LiGeBr3 (R-3, No. 148) (window: 120 400) was studied in PBE, where its wavenumber of the most intense Raman band in the 120–400 cm⁻¹ region equals 147 cm-1, its Raman scattering efficiency of the strongest peak in the 120–400 cm⁻¹ range equals 1310.5 10⁻⁹ per cm and steradian, its combined scattering efficiency of all Raman peaks from 120 to 400 cm⁻¹ (longitudinal optical phonons omitted) equals 1570.5 10⁻⁹ per cm and steradian, its integrated intensity of the strongest Raman peak between 120 and 400 cm⁻¹ relative to the total above 50 cm⁻¹ (LO modes excluded) equals 20 % and its ω_max(Γ) without LO-TO splitting equals 230 cm-1.
Within r2SCAN, TiSe2O6 (P21/c, No. 14) (remark: with a line 100% as strong at 217 cm⁻¹) is found to have a wavenumber of the most intense Raman band in the 120–400 cm⁻¹ region of 334 cm-1.
Ta6PaRb7O21 (R3, No. 146) (window: 120 400) was studied in r2SCAN, where its wavenumber of the most intense Raman band in the 120–400 cm⁻¹ region equals 227 cm-1, its Raman scattering efficiency of the strongest peak in the 120–400 cm⁻¹ range equals 647.3 10⁻⁹ per cm and steradian, its combined scattering efficiency of all Raman peaks from 120 to 400 cm⁻¹ (longitudinal optical phonons omitted) equals 2666.0 10⁻⁹ per cm and steradian, its integrated intensity of the strongest Raman peak between 120 and 400 cm⁻¹ relative to the whole spectrum equals 14 % and its ω_max(Γ) without LO-TO splitting equals 839 cm-1.
Li2MoO6Te (P-3, No. 147) was studied in r²SCAN+rVV10 (remark: with a line 90% as strong at 387 cm⁻¹), where its wavenumber of the most intense Raman band in the 120–400 cm⁻¹ region equals 237 cm-1.
AlSbCl6 (P63, No. 173) was studied in r²SCAN+rVV10 (remark: with a line 86% as strong at 134 cm⁻¹), where its wavenumber of the most intense Raman band in the 120–400 cm⁻¹ region equals 366 cm-1.
Within r2SCAN, Hg4B4O8·H2O (C2, No. 5) (remark: with a line 84% as strong at 173 cm⁻¹) is found to have a wavenumber of the most intense Raman band in the 120–400 cm⁻¹ region of 144 cm-1.
cesium iodate (R3m, No. 160) was studied in r²SCAN+rVV10 (remark: with a line 85% as strong at 165 cm⁻¹), where its wavenumber of the most intense Raman band in the 120–400 cm⁻¹ region equals 300 cm-1.
Within r2SCAN, SnPO3 (P21/c, No. 14) (window: 120 400) (remark: with a line 86% as strong at 311 cm⁻¹) is found to have a wavenumber of the most intense Raman band in the 120–400 cm⁻¹ region of 279 cm-1.
Within r²SCAN+rVV10, K2SbO2(PO4) (Pnma) (window: 120 400) is found to have a wavenumber of the most intense Raman band in the 120–400 cm⁻¹ region of 267 cm-1, a Raman scattering efficiency of the strongest peak in the 120–400 cm⁻¹ range of 33.8 10⁻⁹ per cm and steradian, a combined scattering efficiency of all Raman peaks from 120 to 400 cm⁻¹ (longitudinal optical phonons omitted) of 69.8 10⁻⁹ per cm and steradian, an integrated intensity of the strongest Raman peak between 120 and 400 cm⁻¹ relative to the whole spectrum of 13 % and an ω_max(Γ) without LO-TO splitting of 1214 cm-1.
LiIO2F2 (P21, No. 4) was studied in r²SCAN+rVV10 (remark: with a line 93% as strong at 336 cm⁻¹), where its wavenumber of the most intense Raman band in the 120–400 cm⁻¹ region equals 123 cm-1.
Within r2SCAN, La2MoO6 (I41/acd) (window: 120 400) (remark: with a line 82% as strong at 207 cm⁻¹) is found to have a wavenumber of the most intense Raman band in the 120–400 cm⁻¹ region of 279 cm-1.
Within LDA, yavapaiite-type BaGe(PO4)2 (C2/m) (window: 120 400) is found to have a wavenumber of the most intense Raman band in the 120–400 cm⁻¹ region of 388 cm-1, a Raman scattering efficiency of the strongest peak in the 120–400 cm⁻¹ range of 87.6 10⁻⁹ per cm and steradian, a combined scattering efficiency of all Raman peaks from 120 to 400 cm⁻¹ (longitudinal optical phonons omitted) of 117.0 10⁻⁹ per cm and steradian, an integrated intensity of the strongest Raman peak between 120 and 400 cm⁻¹ relative to the whole spectrum of 38 % and an ω_max(Γ) without LO-TO splitting of 1189 cm-1.
Within r2SCAN, AlScBr6 (C2, No. 5) (window: 120 400) is found to have a wavenumber of the most intense Raman band in the 120–400 cm⁻¹ region of 171 cm-1, a Raman scattering efficiency of the strongest peak in the 120–400 cm⁻¹ range of 228.2 10⁻⁹ per cm and steradian, a combined scattering efficiency of all Raman peaks from 120 to 400 cm⁻¹ (longitudinal optical phonons omitted) of 379.2 10⁻⁹ per cm and steradian, an integrated intensity of the strongest Raman peak between 120 and 400 cm⁻¹ relative to the whole spectrum of 43 % and an ω_max(Γ) without LO-TO splitting of 332 cm-1.
Ga2SrHBr5 (P212121, No. 19) (window: 120 400) was studied in r2SCAN, where its wavenumber of the most intense Raman band in the 120–400 cm⁻¹ region equals 171 cm-1, its Raman scattering efficiency of the strongest peak in the 120–400 cm⁻¹ range equals 291.9 10⁻⁹ per cm and steradian, its combined scattering efficiency of all Raman peaks from 120 to 400 cm⁻¹ (longitudinal optical phonons omitted) equals 479.0 10⁻⁹ per cm and steradian, its integrated intensity of the strongest Raman peak between 120 and 400 cm⁻¹ relative to the whole spectrum equals 28 % and its ω_max(Γ) without LO-TO splitting equals 1962 cm-1.
Within r2SCAN, Rb3Ta3O6(BO3)2 (P-62m) (remark: with a line 83% as strong at 164 cm⁻¹) is found to have a wavenumber of the most intense Raman band in the 120–400 cm⁻¹ region of 282 cm-1.
Ba2GeS3F2 (Pnma, No. 62) (window: 120 400) was studied in r2SCAN, where its wavenumber of the most intense Raman band in the 120–400 cm⁻¹ region equals 289 cm-1, its Raman scattering efficiency of the strongest peak in the 120–400 cm⁻¹ range equals 286.9 10⁻⁹ per cm and steradian, its combined scattering efficiency of all Raman peaks from 120 to 400 cm⁻¹ (longitudinal optical phonons omitted) equals 764.3 10⁻⁹ per cm and steradian, its integrated intensity of the strongest Raman peak between 120 and 400 cm⁻¹ relative to the whole spectrum equals 26 % and its ω_max(Γ) without LO-TO splitting equals 466 cm-1.
LiI·H2O (Pmma, No. 51) was studied in r²SCAN+rVV10 (remark: with a line 91% as strong at 202 cm⁻¹), where its wavenumber of the most intense Raman band in the 120–400 cm⁻¹ region equals 253 cm-1.
cubic barium chloride (window: 120 400) was studied in PBEsol, where its wavenumber of the most intense Raman band in the 120–400 cm⁻¹ region equals 163 cm-1, its Raman scattering efficiency of the strongest peak in the 120–400 cm⁻¹ range equals 217.5 10⁻⁹ per cm and steradian, its combined scattering efficiency of all Raman peaks from 120 to 400 cm⁻¹ (longitudinal optical phonons omitted) equals 217.5 10⁻⁹ per cm and steradian, its integrated intensity of the strongest Raman peak between 120 and 400 cm⁻¹ relative to the whole spectrum equals 100 % and its ω_max(Γ) without LO-TO splitting equals 163 cm-1.
Within r²SCAN+rVV10, lithium orthoniobate (P21/m, No. 11) (remark: with a line 90% as strong at 129 cm⁻¹) is found to have a wavenumber of the most intense Raman band in the 120–400 cm⁻¹ region of 353 cm-1.
Within r2SCAN, Ba7Ga2(PO4)6 (R3) (window: 120 400) is found to have a wavenumber of the most intense Raman band in the 120–400 cm⁻¹ region of 244 cm-1, a Raman scattering efficiency of the strongest peak in the 120–400 cm⁻¹ range of 12.0 10⁻⁹ per cm and steradian, a combined scattering efficiency of all Raman peaks from 120 to 400 cm⁻¹ (longitudinal optical phonons omitted) of 83.6 10⁻⁹ per cm and steradian, an integrated intensity of the strongest Raman peak between 120 and 400 cm⁻¹ relative to the whole spectrum of 6 % and an ω_max(Γ) without LO-TO splitting of 1118 cm-1.
Within r²SCAN+rVV10, aluminum iodide (P21/c, No. 14) (window: 120 400) is found to have a wavenumber of the most intense Raman band in the 120–400 cm⁻¹ region of 146 cm-1, a Raman scattering efficiency of the strongest peak in the 120–400 cm⁻¹ range of 728.9 10⁻⁹ per cm and steradian, a combined scattering efficiency of all Raman peaks from 120 to 400 cm⁻¹ (longitudinal optical phonons omitted) of 783.6 10⁻⁹ per cm and steradian, an integrated intensity of the strongest Raman peak between 120 and 400 cm⁻¹ relative to the whole spectrum of 35 % and an ω_max(Γ) without LO-TO splitting of 408 cm-1.
Within PBE, BaCO3 (P63mc) (window: 120 400) is found to have a wavenumber of the most intense Raman band in the 120–400 cm⁻¹ region of 129 cm-1, a Raman scattering efficiency of the strongest peak in the 120–400 cm⁻¹ range of 161.9 10⁻⁹ per cm and steradian, a combined scattering efficiency of all Raman peaks from 120 to 400 cm⁻¹ (longitudinal optical phonons omitted) of 293.2 10⁻⁹ per cm and steradian, an integrated intensity of the strongest Raman peak between 120 and 400 cm⁻¹ relative to the total above 50 cm⁻¹ (LO modes excluded) of 44 % and an ω_max(Γ) without LO-TO splitting of 1400 cm-1. Experiment gives BaCO3 (Pnma) a highest zone-centre phonon of 1520 cm⁻¹ (unpolarised Raman).